First-principles data

[r2SCAN meta-GGA] Pb₂Sn₄S₃Te₃ (Pm) (remark: doubtful: the gap is so narrow that the bands may be inverted): CBM effective mass = 0.13 m_e
[PET-OMat-S (machine-learned potential)] LiAgBi2Se4 (P2/m): bulk elastic modulus = 47 GPa
[PET-OMat-S (machine-learned potential)] AlIn₄N₄As (R3m), +2.4% [0001] uniaxial strain: volume per atom = 16.9 Å^3/atom
[HSE06 hybrid DFT] Na4MgSi2Se6 (C2), -3% uniaxial strain along [100], other dimensions held: calculated electronic band gap = 3.73 eV [measured: unstrained Na4MgSi2Se6 (C2): band gap 2.85 eV (UV-vis-NIR diffuse reflectance)]